First-principles data

| Compound | Space group | Case | Functional | Remark | Ionisation energy [eV] | expt. |
|---|---|---|---|---|---|---|
| Pb4SnS4Te(11-20) | R3m, no. 160 | 6.3-Å-thick slab | r2SCAN meta-GGA | - | 4.61 | - |
| K2HgTe2(010) | C2/m, no. 12 | 3.5-Å-thick slab | HISS | - | 5.17 | - |
| CsScS2(11-20) | P63/mmc, no. 194 | 7.7-Å-thick slab | HSE06 hybrid DFT | - | 4.69 | - |
| NbSe2I2 | C2/m | sheet, 2 layers | HSE06+D3 | - | 5.73 | - |
| ZnTiO3 (zinc metatitanate) | Cmc21, no. 36 | (010) face, 13.7-Å-thick slab | DFT (PBEsol) | - | 6.35 | - |
| PbCd2STe2(11-20) | P3m1, no. 156 | 9.3-Å-thick slab | HSE06 hybrid DFT | - | 5.41 | - |
| KLuO2 | P63/mmc | (11-20) surface, 5.0 Å film | optPBE-vdW | - | 3.22 | - |
| RaGa2Br6 | - | v_Ra^{×} center in a sheet, 36-atom simulation cell | HSE06 hybrid DFT | - | 6.42 | - |
| ordered Hf0.5Zr0.5SSe | C2/m, no. 12 | two-dimensional crystal, 5L | r2SCAN+D3(BJ) | - | 6.20 | - |
| WMo2SSe5 | Cm, no. 8 | two-dimensional crystal, 1L | HSE06+D3 | doubtful | 5.82 | - |
| ordered Hf0.25Zr0.75S2 | R-3m, no. 166 | two-dimensional crystal, 2L | rev-vdW-DF2 | - | 6.56 | - |
| cubic zinc telluride(110) | - | 4.3-Å-thick slab | optB86b-vdW | - | 5.48 | ionisation energy = 5.76 eV ((110) face) |
| In2Ga2BAs5(100) | I-4m2, no. 119 | 7.9-Å-thick slab | DFT (PBEsol) | - | 4.50 | - |
| CaMgS2 | - | (001) slab, ca. 8 Å thick, in the ordered crystal's own setting, outermost Mg sites occupied by Mn | HSE06 hybrid DFT | - | 5.17 | - |
| Ge6SiC(010) | Cm, no. 8 | 3.8-Å-thick slab | HSE06 hybrid DFT | - | 5.22 | - |
| InSbSe | Pm, no. 6 | two-dimensional crystal, 2L | HSE06+D3 | doubtful | 5.07 | - |